{"formula": "Mn2GeSe4", "sg": "Cmmm", "case": "in the Mn2SnSe4 lattice", "xc": "DFT-PBEsol", "net magnetic moment μ [μ_B/atom]": 0.00}
{"formula": "rocksalt indium(III) phosphide", "case": "-2.25% strain applied along the [111] axis", "xc": "optB86b-vdW", "atomic volume [Å³ per atom]": 20.8, "experiment": "unstrained InP (F-43m): volume = 25.41 Å³/atom (diffraction)"}
{"formula": "CdSn3Se4", "sg": "P4/mmm", "case": "+3% [100]/[001] shear strain", "xc": "DFT-HSE06", "calculated VBM–CBM gap [eV]": 0.00}
{"formula": "Hg4SeTe3", "sg": "Pm", "xc": "PET-OMat-S (machine-learned potential)", "Hill-averaged shear modulus GH [GPa]": 12.65, "Hill-averaged Young's modulus [GPa]": 33.92, "VRH Poisson's ratio": 0.340, "longitudinal acoustic velocity (polycrystalline average) [km s⁻¹]": 2.652, "transverse elastic wave velocity in the polycrystal [km s⁻¹]": 1.306, "Debye temperature ΘD from the average sound velocity [K]": 133.0}
{"formula": "RbHgBiF6", "sg": "P312", "xc": "PET-MAD-S 1.6 (machine-learned potential)", "remark": "without LO-TO splitting", "highest optical phonon frequency at Γ [1/cm]": 412}
{"formula": "Ga4P3Sb", "sg": "I-42m", "xc": "SCAN", "remark": "doubtful: it includes the strain energy of another functional's geometry", "enthalpy of formation [eV atom⁻¹]": -0.34}
{"formula": "PtNiSi4", "sg": "R-3m", "xc": "DFT-PBEsol", "atomic volume [Å³ per atom]": 14.6}
{"formula": "ZrCoZn", "sg": "Imma", "xc": "DFT-r2SCAN", "enthalpy of formation [eV atom⁻¹]": -0.18}
{"formula": "ZnCdSn2P2As2", "sg": "C2", "xc": "DFT-r2SCAN", "enthalpy of formation [eV atom⁻¹]": -0.22}
{"formula": "B2 nickel monoaluminide", "case": "+6.75% [001]/[110] shear strain", "xc": "DFT-HSE06", "remark": "without LO-TO splitting", "highest optical phonon frequency at Γ [1/cm]": 339}
{"formula": "EuMgZnAl", "sg": "F-43m", "case": "at 1.5 gigapascals", "xc": "mBEEF", "atomic volume [Å³ per atom]": 21.0}
{"formula": "MgAg2GeSe4", "sg": "I-4", "case": "+1.6% strain applied along the [100] axis", "xc": "DFT-PBEsol", "atomic volume [Å³ per atom]": 25.3}
{"formula": "NaCd2GaO4", "sg": "I-42m", "xc": "DFT-r2SCAN", "remark": "without LO-TO splitting", "highest optical phonon frequency at Γ [1/cm]": 637}
{"formula": "Zr2TiRh9", "sg": "P-3m1", "xc": "optB86b-vdW", "average DOS within approximately ±0.4 eV of the Fermi level [states/eV per atom]": 0.910}
{"formula": "YIn4GaN6", "sg": "C2/m", "xc": "PET-OMAD-S (machine-learned potential)", "enthalpy of formation [eV atom⁻¹]": -0.20}
{"formula": "IrRhHgGa", "sg": "F-43m", "xc": "PBEsol+DMFT", "maximum dynamically screened moment of a d shell in the paramagnetic state [μ_B]": 0.064, "maximum equal-time d-shell moment [μ_B]": 1.151, "quasiparticle mass enhancement": 1.080}
{"formula": "Li3SbSe2Te2", "sg": "Cmm2", "xc": "DFT-HSE06", "lowest q = 0 optical phonon frequency ν_opt (minus sign if imaginary) [1/cm]": 45.12}
{"formula": "VMo", "sg": "Pm-3m", "xc": "DFT-PBEsol", "Debye temperature ΘD from the average sound velocity [K]": 412.1}
{"formula": "Ba2Sc2Ag2S4TeSe", "sg": "Amm2", "xc": "DFT-r2SCAN", "highest zone-center phonon frequency of the computed cell [1/cm]": 295.5}
{"formula": "BaAg2Sn2", "sg": "I4/mmm", "case": "biaxially strained by -1.5% in the (100) plane", "xc": "DFT-HSE06", "lowest q = 0 optical phonon frequency ν_opt (minus sign if imaginary) [1/cm]": 18.42}
{"formula": "ZnSnBi2", "sg": "I-42d", "xc": "DFT-r2SCAN", "atomic volume [Å³ per atom]": 34.7}
{"formula": "LaNi2AsN", "sg": "Cmcm", "xc": "r2SCAN+rVV10", "average DOS within approximately ±0.4 eV of the Fermi level [states/eV per atom]": 0.658}
{"formula": "Co2TiSi2", "sg": "I4/mmm", "xc": "PET-OMat-S (machine-learned potential)", "Hill-averaged shear modulus GH [GPa]": 74.61, "Hill-averaged Young's modulus [GPa]": 195.9, "elastic constant C11 [GPa]": 248.8, "elastic constant C12 [GPa]": 135.7, "elastic constant C13 [GPa]": 124.9, "elastic constant C33 [GPa]": 302.0}
{"formula": "SrTlO6I", "sg": "P312", "xc": "HSE06+BSE", "binding energy Eb of the lowest-energy direct exciton [eV]": 0.751}